SrCdAlSi2 [P3m1] by PBE => bulk modulus 51 GPa
Cr₂MgSe₄ [#227] by PBEsol => bulk modulus 73 GPa
Mo₂WNbS₈ [#156], point defect Bi(Mo) (site 2 of 2), 1 of 6 replaced by LDA => density of states within about 0.4 eV of the Fermi level 0.281 states/eV per atom
HfTi3Si8 [C222] by r²SCAN => density of states within about 0.4 eV of the Fermi level 0.338 states/eV per atom
Ti₂SnSr₃O₉ [#65] by PBE => volume 12.9 Å³ per atom
strontium hydride bromide (SrHBr) [#129], (100) facet, 8.4-Å-thick slab by PBE+D3 => ionization potential 5.60 eV
ZnCsBr₃ [#194] by PET-OMat-S (machine-learned potential) => elastic constant C44 1.22 GPa, Poisson's ratio (Hill average) 0.347, longitudinal speed of sound in a polycrystal 1.985 km/s, transverse speed of sound in a polycrystal 0.962 km/s, elastic Debye temperature 99.03 K
Ge₄SSe₂Te [#6], point defect I(Se) (site 1 of 2), 1 of 8 replaced by LDA (remark: doubtful: it includes the strain energy of another functional's geometry) => substitution energy 0.38 eV
C54-titanium disilicide, (001) facet, 10.6-Å-thick slab by PBE => work function 3.71 eV [experiment: TiSi2 (Fddd): work function 3.95 eV]
Li₄SrCTe [#160], (112̄0) facet, 4.3-Å-thick slab by HSE06 (remark: doubtful: the cells may differ in a second way, such as a distortion that only some of them made, so their differences needn't come from the stated change) => electron affinity 2.40 eV
Sn3Se2S4 [P-1], sheet, 1 layer by HSE06@PBE => electron affinity 4.94 eV
ordered Ta₀.₅Nb₀.₅P [#44], (100) facet, 8.3-Å-thick slab by PBE => work function 4.62 eV
ZrTiO4 [Pc] by PBEsol => volume 10.9 Å³ per atom
AlB2-type zirconium boride, neutral point defect Bᵢ, 24-atom supercell by PBE => density of states within about 0.4 eV of the Fermi level 0.154 states/eV per atom
NbTa₂Ge₃Si₃ [#5], (001) facet, 6.7-Å-thick slab by PBE => surface energy 2.05 J/m²
stibioclaudetite (SbAsO₃) [#14] by rSCAN (remark: doubtful: it includes the strain energy of another functional's geometry) => formation energy -1.40 eV per atom
CoRuTa₂ [#123] by PBEsol (remark: not the ground state) => formation energy -0.19 eV per atom
Ti7C2N5 [C2/m], (001) surface, 13.2 Å film by PBEsol => density of states within about 0.2 eV of the Fermi level 0.338 states/eV per atom
Co₂NbScSb₂ [#160], (112̄0) facet, 8.3-Å-thick slab by PBE (remark: doubtful: it includes the strain energy of another functional's geometry) => surface energy 1.67 J/m²
cristobalite-like boron orthophosphate by HSE06@PBE => calculated band gap 9.42 eV
CdCl2-type NiCl2 [R-3m], Se substituting for Cl, under -4.5% of biaxial strain in the (0001) plane, 12.5% Se by HSE06 => calculated widest gap near the Fermi level 1.532 eV, calculated gap between filled and empty levels 0.000 eV, net spin moment of the cell 7 μB, largest spin moment on one atom 1.609 μB [experiment: undoped NiCl2 (R-3m): band gap 4.7 eV (single crystal, 100 K, photoconductivity)]
c-elemental silicon, (110) facet, 9.6 Å thick hydrogen-passivated film by HSE06@PBE => calculated band gap 1.68 eV [experiment: bulk Si (Fd-3m): band gap 1.1 eV (bulk)]
cubic strontium difluoride, neutral point defect Fᵢ, 24-atom simulation cell, F-rich chemical potentials by r2SCAN+D3(BJ) (remark: doubtful: it includes the strain energy of another functional's geometry) => formation energy 0.71 eV
InAlO3 [R32] by SevenNet-l3i5+D3(BJ) (machine-learned potential) => bulk modulus 197 GPa
GaCsS₂-mC16, neutral point defect Csᵢ, pure-element reservoirs, 32-atom supercell by PBE => formation energy 1.05 eV
PdRuLa₇Te₂ [#8] by PET-MAD-S 1.6 (machine-learned potential) => shear modulus (Hill average) 10.32 GPa, Young's modulus (Hill average) 28.64 GPa, Poisson's ratio (Hill average) 0.388
Sc₆YN₇ [#166] by LDA => density of states within about 0.4 eV of the Fermi level 0.046 states/eV per atom
CdSb₂ [#33], (100) facet, 11.3-Å-thick slab by PBE+D3(BJ) => ionization potential 4.31 eV
NaNO2 [Imm2], (100) surface, 3.5 Å film by SevenNet-0 (machine-learned potential) => surface energy 0.21 J/m²
Mo3ReS8 [Pmm2], Br substituting for S (site 1 of 4), 12.5% Br by vdW-DF-cx => density of states within about 0.4 eV of the Fermi level 0.447 states/eV per atom
Zn3AlGaO6 [Pm] by PBE => mean electron effective mass 0.22 electron masses
ordered Ga₀.₅Al₀.₅As [#8], (010) facet, 4.0-Å-thick slab by PBEsol => electron affinity 3.79 eV